DFT results

[PBEsol] VCd₃ [No. 139]: mass per unit volume = 8.439 g/cc, mean nearest-neighbour (NN) spacing = 2.960 angstrom, a-axis length = 4.186 angstrom, cell length c = 8.718 angstrom, mean distance d_avg of the 12 nearest atoms from the Cd site = 3.001 angstrom
[PBEsol] rock-salt PbSe [No. 225], +1.2% strain applied along the [001] axis (remark: doubtful: the gap is so narrow that the bands may be inverted): electron effective mass = 0.10 m_0 [measured: unstrained PbSe (NaCl-type, Fm-3m): electron mass 0.048 m_e (density-of-states)]
[r2SCAN] rhombohedral perovskite LaAlO₃, at p = 6 GPa: atomic volume = 11 Å³/atom [measured: LaAlO3 (R-3c) at ambient pressure: volume 11.05 Å³/atom (diffraction)]
[PBEsol] ScAu2Mg [Fm-3m]: mass per unit volume = 10.68 g/cc, mean nearest-neighbour (NN) spacing = 2.860 angstrom, a-axis length = 6.604 angstrom, mean distance d_avg of the 8 nearest atoms from the Mg site = 2.860 angstrom
[HSEsol] thortveitite-type Sc₂Si₂O₇: calculated band gap = 6.4 eV
[PET-OMAD-S (machine-learned potential)] dolomite CaMgC2O6 [R-3], at 4 GPa: lowest Γ-point phonon frequency excluding acoustic modes (imaginary reported as negative) = 128.8 cm⁻¹
[PET-OMAD-S (machine-learned potential)] YGa2 [P6/mmm], +1.2% biaxial strain in the (0001) plane: atomic volume = 20 Å³/atom [measured: unstrained YGa2 (P6/mmm): volume 21.10 Å³/atom (diffraction)]
[PET-OMAD-S (machine-learned potential)] F₂Pb [No. 225]: polycrystalline longitudinal elastic wave velocity vl = 3.425 km s⁻¹, vt (polycrystal) = 1.551 km s⁻¹, elastic Debye temperature θD = 202.1 K [measured: longitudinal speed of sound 3.431 km/s (fluorite, single crystal, 300 K, Hill average of single-crystal constants, ultrasonic pulse), transverse speed of sound 1.7 km/s (fluorite, 298 K, Hill average of single-crystal elastic constants, resonance), Debye temperature 219 K (cubic)]